orthorhombic Cu2GeTeS2 in Imm2
functional: r²SCAN+rVV10
shear modulus: 33 GPa
Young's modulus: 86 GPa

monoclinic Mn3KO6 in C2/c
functional: r²SCAN+U
volume: 14.2 Å³ per atom

hexagonal ScTe in P6_3/mmc
functional: Eliashberg theory (on r²SCAN's linear response, with PBEsol's spin-orbit correction)
product of λ and the phonons' mean square energy: 108.9 meV²
logarithmic mean energy of the phonons that couple in r2SCAN, with any correction for spin-orbit coupling: 13.4 meV

orthorhombic WZr3N6 in Iba2
functional: DD-r²SCANH with spin-orbit coupling
excess of the least direct gap over the band gap by DD-r2SCANH: 0.00 eV

(201) monoclinic Pd7Mn3 surface in C2/m
functional: r²SCAN
surface energy: 1.74 J/m²

tetragonal NiMo9Si6 in I-42m
functional: r²SCAN, intrinsic part, bands filled at 300 K
spin Hall conductivity in r2SCAN with the spin along its own flow: 3 ħ/e S/cm
spin Hall conductivity in r2SCAN: -107 ħ/e S/cm

Sr2ZnAl3 in Cm
functional: r²SCAN with the coupling to phonons
Sommerfeld coefficient γ in r2SCAN, with any correction for spin-orbit coupling: 6.45 mJ/(mol K²)

trigonal ZnMg2P2 in P3m1
functional: PBEsol, with HSE06's band energies
weighted hole mobility, the mobility times the density-of-states mass to the power 3/2: 46 cm²/(V s)
hole mobility in the basal plane, where the crystal is tetragonal, trigonal or hexagonal: 32 cm²/(V s)

HgZnS2 in R3m
functional: AMSET without the carriers' screening of phonons (r²SCAN's bands fitted to HSE06's, with spin-orbit coupling)
mobility of holes at 600 K by AMSET: 8 cm²/(V s)
peak power factor with holes at 600 K by AMSET: 8.6 μW/(cm K²)
Seebeck coefficient with 10¹⁹ holes per cm³ at 600 K by AMSET: 446 μV/K
peak figure of merit with holes at 600 K for an assumed lattice: 0.39
mobility of holes at 600 K by AMSET along the second-best axis: 10 cm²/(V s)
rate at which polar phonons scatter holes in the pure crystal at 600 K: 273.0 per ps

triclinic V4ZnCu3O14 in P1
functional: Boltzmann equation in r²SCAN+U
remark: without scattering by spins
ratio of the best direction's lattice thermal conductivity to the worst's at 300 K by the Boltzmann equation in r2SCAN+U: 1.91
lattice thermal conductivity in its worst direction at 300 K by the Boltzmann equation in r2SCAN+U: 0.98 W/(m K)
mean lattice thermal conductivity in r2SCAN+U at 300 K: 1.56 W/(m K)

rhombohedral BeK4P2 in R-3m
functional: Boltzmann equation in the hybrid HSE06
share of the lattice thermal conductivity that is tunnelling between modes at 300 K by the Boltzmann equation in HSE06: 13.13 %
ratio of the best direction's lattice thermal conductivity to the worst's at 300 K by the Boltzmann equation in HSE06: 1.17
lattice thermal conductivity in its worst direction at 300 K by the Boltzmann equation in HSE06: 1.13 W/(m K)
mean width of the phonons, as a share of their frequency, at 300 K by the Boltzmann equation in HSE06: 4.74 %
mean lattice thermal conductivity in HSE06 at 300 K: 1.26 W/(m K)

Sc3TaRu4 in I4/mmm
functional: the bands' velocities (r²SCAN, with PBEsol's spin-orbit correction)
plasma energy in r2SCAN, with any correction for spin-orbit coupling: 5.67 eV

rhombohedral Al4C3 in R-3m, carriers: electrons, per-atom: 0.05
functional: GGA-PBEsol
superconducting temperature with 0.05 electrons per atom: 0.6 K
superconducting temperature by anisotropic theory with 0.05 electrons per atom: 0.6 K
electron-phonon coupling λ with 0.05 electrons per atom: 0.35
logarithmic mean energy of the phonons that couple with 0.05 electrons per atom: 37.6 meV

cubic GaNi2O4 in Fd-3m
functional: r²SCAN
density: 6.05 g/cm³
energy above competing phases: 14 meV/atom
cohesive energy: 4.81 eV/atom
states at Fermi level: 0.45 per eV per atom

SrCu2GeS4 in I-42m
functional: Boltzmann equation in r²SCAN+rVV10
mean width of the phonons, as a share of their frequency, at 300 K by the Boltzmann equation in r2SCAN: 8.55 %

Mg4ZnIn3 in P4/mmm
functional: r²SCAN+rVV10
net moment: 0.00 μB per atom

(111) C15 Zn2Zr surface in Fd-3m
functional: r²SCAN
surface energy: 1.69 J/m²

ThAs in Fm-3m
functional: r²SCAN
volume: 27.1 Å³ per atom
experiment: volume = 26.62 Å³/atom (diffraction)

tetragonal PdIr4La8 in I4/mcm
functional: r²SCAN
net moment: 0.00 μB per atom

monoclinic SnGa4Se7 in Pc
functional: G0W0 with spin-orbit coupling
computed band gap: 2.97 eV
experiment: band gap = 2.55 eV (monoclinic, single crystal)

tetragonal Al4PtNi3 in P4/mmm
functional: r²SCAN
root-mean-square Fermi velocity: 7.10 10⁵ m/s
plasma frequency along a: 6.55 eV
plasma frequency along b: 6.55 eV
plasma frequency along c: 6.12 eV

antiperovskite PbLa3C
functional: r²SCAN
bulk modulus: 64 GPa

tialite (TiAl2O5)
functional: r²SCAN
density: 3.72 g/cm³
energy above competing phases: 23 meV/atom
cohesive energy: 6.55 eV/atom
experiment: density = 3.7 g/cm³

MgZn2As2 in P-3m1, temperature: 300
functional: r²SCAN+rVV10
lattice thermal conductivity along c at 300 K by the Boltzmann equation in r2SCAN: 2.11 W/(m K)

orthorhombic Ti4BN2 in Cmcm
functional: isotropic Eliashberg theory in r²SCAN
superconducting temperature by isotropic Eliashberg theory: 0.0 K

orthorhombic GaZrHf2C in Cmcm
functional: the Boltzmann equation for a metal (r²SCAN, scaled by Ziman's formula, with PBEsol's spin-orbit correction)
phonon-limited resistivity at 77 K by Ziman's formula in r2SCAN, with any correction for spin-orbit coupling: 4.82 μΩ cm

orthorhombic LaTlF4 in Pnma
functional: HSE
net moment: 0.00 μB per atom

Al4GeO8 in C2/m
functional: r²SCAN, from the elastic constants
longitudinal sound speed of a polycrystal: 9.17 km/s
shear sound speed of a polycrystal: 5.24 km/s
Debye temperature from the elastic constants: 797 K

orthorhombic ZrSrO3 in Pnma
functional: r²SCAN
lattice thermal conductivity along a at 300 K by the Boltzmann equation in r2SCAN: 3.81 W/(m K)
lattice thermal conductivity along b at 300 K by the Boltzmann equation in r2SCAN: 3.93 W/(m K)
lattice thermal conductivity along c at 300 K by the Boltzmann equation in r2SCAN: 3.70 W/(m K)
free path beyond which half of the heat is carried at 300 K by the Boltzmann equation in r2SCAN: 20.0 nm
mean lattice thermal conductivity with one isotope of each element at 300 K by the Boltzmann equation in r2SCAN: 3.84 W/(m K)
share of the heat-carrying phonons' scattering that is by four-phonon collisions at 300 K by the Boltzmann equation in r2SCAN: 10.5 %
experiment: thermal conductivity = 0.0226 W/(cm K) (ceramic, 298.2 K, 88% dense)

stannite-type ZnCu2SiSe4
functional: HSE
computed band gap: 1.61 eV
experiment: ZnCu2SiSe4 (wurtz-stannite, Pmn21): band gap = 2.2 eV (300 K, indirect)

Sr3N2 in Ia-3
functional: HISS
computed band gap by HISS: 1.66 eV
computed excess of the least direct gap over the band gap by HISS: 0.00 eV

tetragonal InPd2Sm2 in P4/mbm
functional: r²SCAN
energy of formation: -0.91 eV per atom